NbW5 (Cmmm) by LDA -> volume 15.7 Å³/atom
rhombohedral ordered Hf0.5Zr0.5 (R-3m, No. 166), P = 3 GPa by rev-vdW-DF2 -> volume 21.9 Å³/atom
hexagonal ordered W0.5Mo0.5Te2 (P-6m2, No. 187) by rVV10 -> volume 26.6 Å³/atom
berlinite AlPO4 (P3221) by GGA-PBE -> volume 13.8 Å³/atom [experiment: volume 12.86 Å³/atom (diffraction)]
tetragonal Rb4Cd2CS2 (P4/mmm, No. 123), P = 1.5 GPa by GGA-PBEsol -> volume 26.1 Å³/atom
monoclinic ordered Ge0.375Si0.625 (Pm, No. 6) by GGA-PBEsol -> volume 21.1 Å³/atom
tetragonal Ba2TiFeO6 (P4/mmm, No. 123) by GGA-PBEsol -> volume 12.1 Å³/atom
cubic perovskite RbPbCl3 (Pm-3m) by r²SCAN -> volume 36.0 Å³/atom
CuNiSn (I4/mmm) by PET-OMat-S (machine-learned potential) -> volume 15.0 Å³/atom
orthorhombic AlSb (aluminium antimonide) (Cmcm, No. 63), under uniaxial strain of +3% in the [010] direction by PET-OMat-S (machine-learned potential) -> volume 25.4 Å³/atom [experiment: unstrained AlSb (F-43m): volume 28.86 Å³/atom (diffraction)]
rhombohedral InBAsBi (R3m, No. 160) by r2SCAN+D3(BJ) -> volume 24.5 Å³/atom
MnRuO3 (R3c), +1% biaxial strain in the (0001) plane by GGA-PBE -> volume 10.4 Å³/atom
tetragonal PbZnTiO4 (I4mm, No. 107) by rev-vdW-DF2 -> volume 13.4 Å³/atom
bcc elemental ruthenium by LDA -> volume 13.5 Å³/atom [experiment: Ru (P63/mmc): volume 13.57 Å³/atom (diffraction)]
Ga2AlSb3 (Imm2) by r²SCAN -> volume 29.1 Å³/atom
C15 RbBi2 by PBE+D3 -> volume 37.7 Å³/atom
monoclinic ordered Zr0.25Hf0.75N (C2/m, No. 12) by GGA-PBEsol -> volume 11.5 Å³/atom
monoclinic InCu7O4 (C2/m, No. 12), biaxial ε∥ = -3%, (100) plane by GGA-PBEsol -> volume 13.8 Å³/atom
cubic W (wolfram) (Im-3m, No. 229) by WC -> volume 15.8 Å³/atom [experiment: volume 15.85 Å³/atom (diffraction)]
2H-Si0.5Ge0.5 by optB88-vdW -> volume 22.2 Å³/atom
monoclinic K2SnCl6 (potassium chlorostannate) (P21/c, No. 14) by PET-OMAD-S (machine-learned potential) -> volume 28.2 Å³/atom [experiment: K2SnCl6 (P4/mnc): volume 27.61 Å³/atom (diffraction)]
trigonal KPrH2 (P-3m1, No. 164), P = 1.5 GPa by PET-OMat-S (machine-learned potential) -> volume 18.9 Å³/atom
trigonal ordered Ga0.5In0.5Bi (P3m1, No. 156) by PET-MAD-S 1.6 (machine-learned potential) -> volume 35.3 Å³/atom
θ-tantalum(III) nitride, under uniaxial strain of +2.4% in the [1-100] direction by GGA-PBEsol -> volume 10.8 Å³/atom [experiment: unstrained TaN (P-6m2): volume 10.78 Å³/atom (diffraction)]
hexagonal NbWTe4 (P-6m2, No. 187), under uniaxial strain of -3% in the [11-20] direction by rev-vdW-DF2 -> volume 25.7 Å³/atom
beta-tritin tetranitride (P63/m, No. 176), under uniaxial strain of -1.5% in the [0001] direction by SevenNet-l3i5+D3(BJ) (machine-learned potential) -> volume 16.9 Å³/atom
hexagonal ordered W0.375Mo0.625N (P-6m2, No. 187), P = 8 GPa by GGA-PBEsol -> volume 9.7 Å³/atom
wurtzite indium monoantimonide by GGA-PBEsol -> volume 34.5 Å³/atom [experiment: InSb (F-43m): volume 34.12 Å³/atom (diffraction)]
tetragonal CoAgAl (I4mm, No. 107), under uniaxial strain of +0.8% in the [001] direction by PET-OMAD-S (machine-learned potential) -> volume 13.4 Å³/atom
Cd4S2SeTe (Cm), -3% biaxial strain in the (001) plane by r²SCAN -> volume 27.8 Å³/atom
orthorhombic PdNi6In5 (Imm2, No. 44), biaxial ε∥ = +2%, (001) plane by GGA-PBEsol -> volume 16.7 Å³/atom
trigonal Sb2S3 (diantimony trisulfide) (P-3m1, No. 164) by LDA -> volume 23.5 Å³/atom [experiment: Sb2S3 (Pnma): volume 24.41 Å³/atom (diffraction)]